Simulation summary

At the DFT (PBE) level, RuPC (Pmm2) shows an average DOS within approximately ±0.2 eV of the Fermi level of 0.453 states/eV per atom.
At the DFT-LDA level, a 2D sheet of MnBr2 (at the lattice parameters of FeBr2) shows a valence band maximum below the vacuum level of 5.34 eV.
According to MACE-MPA-0 (machine-learned potential), RbOs2Se6 (Fd-3m) (remark: without LO-TO splitting) has a top zone-centre optical mode of 215 cm⁻¹.
According to PBEsol0, ScAsO4 (I-4m2) (at the lattice parameters of ScSbO4) has a theoretical energy gap of 6.88 eV.
At the DFT (PBEsol) level, BiMn2SbO6 (R3) shows a heat of formation of -1.49 eV per atom.
At the PET-OMat-S (machine-learned potential) level, Ga2AlAsSb2 (Imm2) shows a volume of 27.9 A^3/atom.
According to DFT (PBEsol), Fe3CoPd4Ni4 (Pmm2) has a net magnetization of 1.20 μ_B/atom.
According to DFT (PBE), ordered Cd0.5Zn0.5O (Pmn2_1) has a volume of 14.3 A^3/atom.
According to DFT-LDA, VSnS2Se2 (P3m1) (remark: doubtful: it includes the strain energy of another functional's geometry) has a heat of formation of -0.53 eV per atom.
Measurements on AlN (P63mc) find a volume of 10.43 Å³/atom (diffraction). According to AM05, zinc-blende AlN has a volume of 10.5 A^3/atom.
According to revPBE, ordered KTa0.5Nb0.5O3 (R3m) (under an applied pressure of 4 GPa) (remark: doubtful) has a hole effective mass mh* harmonically averaged over directions of 1.491 mₑ.
According to DFT (PBEsol), ordered SrZr0.5Ti0.5O3 (P4mm) has a heat of formation of -3.50 eV per atom.